crystal	symmetry	system	measured	theory	result
rocksalt lead(II) telluride	-	indium at the lead position, substituted fraction x = 1/16	-	PBE	unit-cell edge length a 6.540 Å; average of the 6 shortest interatomic distances from the doping site 3.223 Å; relative change in mean atomic volume -0.644 %
BiSb3Te6	Pm	sheet, 2 layers	-	r²SCAN+D4	E_vac − E_VBM 4.8 eV
WRuO4	P-421m	-	-	r2SCAN	theoretical energy band gap 0.3 eV
(010)-oriented triclinic ReSb4 surface	P-1	film thickness 19.4 Å	-	optB88-vdW	work function φ 4.6 eV
tetragonal LaRuSi	P4/nmm	-	a = 4.211, c = 7.078 Å (diffraction)	PBE	unit-cell edge length a 4.254 Å; unit cell dimension c 7.168 Å
PbGeSSe	Pmn21	(010) surface, 11.5 Å film	-	MS2	electron affinity 2.8 eV
orthorhombic GaAl2BN4	Aem2	neutral boron-on-aluminum antisite defect (site 1 of 2), 32 atoms per supercell	-	PBE	average outward movement of the atoms coordinating the defect site -0.200 Å; largest host-atom relaxation distance 0.235 Å
Si2N2O	Cmc21	(010) surface, 8.3 Å film	-	PET-OMat-S+D3(BJ) (machine-learned potential)	surface energy σ 2.3 J m-2